CaTa<sub>2</sub>N<sub>4</sub> [Pnma] | r²SCAN | E<sub>form</sub>: -1.40 eV/atom
BaGaAl<sub>3</sub> [I4mm] | PBEsol | mass density: 4.29 g/cm^3 | DOS at the Fermi level: 0.27 per eV per atom
LiCuTeBr<sub>6</sub> [R3] | r2SCAN+D4 | m<sub>e</sub>*: 3.23 m₀
NaLiCu<sub>2</sub>O<sub>4</sub> [P-1] | PBEsol | high-frequency relative permittivity: 6.59 | lowest optical phonon frequency ω<sub>opt</sub>(Γ): 117 cm^-1 | maximum zone-center phonon frequency with LO-TO splitting: 703 cm^-1 | frequency of Li vibrating in phase with its periodic images: 252 cm^-1
Y<sub>8</sub>Ru<sub>4</sub>N<sub>3</sub> [P4mm] | r2SCAN+rVV10, from the Fermi surface | mean free-carrier plasma frequency ω<sub>pl</sub>: 2.60 eV
chalcopyrite silver gallium sulfide | a fit to the RPA's screening (on r2SCAN's bands) | screening parameter μ: 1.26 Å⁻¹
titanium diphosphide [C2/m] | r²SCAN | mass density: 3.92 g/cm^3 | energy above the convex hull of competing phases: 179 meV per atom | cohesive energy (E<sub>coh</sub>): 4.52 eV/atom | DOS at the Fermi level: 0.48 per eV per atom [expt.: TiP2 (phase not stated): density 4.272 g/cm³ (X-ray)]
CsNaTe [Pnma] | Pollmann-Büttner model on r2SCAN+rVV10, with the ions' screening | direct exciton binding energy including phonon screening: 0.0830 eV | direct exciton radius including ionic screening: 13.0 Å
BiHfCl<sub>6</sub> [P-1] | r2SCAN+rVV10 | magnetic moment per atom: 0.00 μB per atom
Zr<sub>2</sub>GaSb<sub>3</sub> [P-4m2] | r²SCAN | calculated E<sub>g</sub>: 0.00 eV
Sn2SiSe4 [Pc] | r²SCAN (remark: or more) | hole effective mass in the heaviest direction: 50 m₀
ordered Ga<sub>0.5</sub>Al<sub>0.5</sub> [P6<sub>3</sub>/mmc] | r²SCAN | magnetic moment per atom: 0.00 μB per atom
Ba<sub>8</sub>Ti<sub>3</sub>SiS<sub>16</sub> [Pm] | r2SCAN with independent particles and HSE06's gap, at long wavelengths | Δn(ω→0) in the IPA: 0.012 | zero-frequency IPA refractive index n(0): 2.22
La<sub>2</sub>Th<sub>2</sub>TlSb<sub>3</sub> [P4/mmm] | r2SCAN+rVV10 | magnetic moment per atom: 0.00 μB per atom
Pt<sub>3</sub>B [Cm] | r²SCAN | mass density: 18.21 g/cm^3 | cohesive energy (E<sub>coh</sub>): 6.03 eV/atom | DOS at the Fermi level: 0.345 per eV per atom
RbRuP [P4/nmm] | phonons alone in r2SCAN, at 300 K | electron mean free path λ at room temperature (r2SCAN): 13.1 nm
LiTbCr<sub>2</sub>O<sub>8</sub> [P-4n2] | r²SCAN (remark: without LO-TO splitting) | highest optical phonon frequency at Γ: 1017 cm^-1
Zr<sub>3</sub>P<sub>2</sub>Te [R-3m], wavelength: 633, thickness: 10 | PBEsol, for the best-conducting or the mean polarisation (remark: above a zero of ε1 at 2.31 eV that is too damped to count) | lowest plasmon energy for the most conductive or the average polarisation: 18.27 eV
indium sulfide [Ia-3] | r2SCAN+rVV10 | static dielectric constant κ: 16.0 [expt.: In2S3 (β, I41/amd): static permittivity 13.5 (300 K, n-type)]
Mg<sub>2</sub>NiPtSn<sub>2</sub> [P-4m2] | r2SCAN, from the optical spectrum | Drude plasma frequency: 6.47 eV
LiTa3C4 [Pm-3m] | r²SCAN | mass density: 11.52 g/cm^3 | energy above the convex hull of competing phases: 217 meV per atom | cohesive energy (E<sub>coh</sub>): 7.31 eV/atom | DOS at the Fermi level: 0.34 per eV per atom
Li<sub>4</sub>(BH<sub>4</sub>)Cl<sub>3</sub> [Cc] | r²SCAN | E<sub>form</sub>: -1.21 eV/atom
aluminum antimonide [F-43m] | HSE06 | calculated direct band gap: 2.31 eV | calculated band gap including spin-orbit coupling: 1.54 eV [expt.: smallest direct gap 2.3 eV, band gap 1.6 eV (300 K)]
LiAu<sub>2</sub>Al<sub>2</sub> [P-3m1] | r²SCAN | mass density: 8.92 g/cm^3 | energy above the convex hull of competing phases: -16 meV per atom | DOS at the Fermi level: 0.21 per eV per atom